3R β-CuSCN by DFT-r2SCAN -> volume per atom 17.0 Å^3/atom [experiment: CuSCN (Pbca): volume 16.53 Å³/atom (diffraction)]
MnV2O5 (manganese vanadium oxide) (Cmcm) by r2SCANh -> calculated bandgap energy 2.83 eV
Hf4GaAlC2 (P-6m2) by DFT-r2SCAN -> rigidity modulus 113 GPa, Young's modulus of elasticity 269 GPa
tau-boride Co21Al2B6, (111)-oriented surface by BEEF-vdW, on RPBE's structures -> BEEF-vdW oxygen adsorption energy E_ads -0.55 eV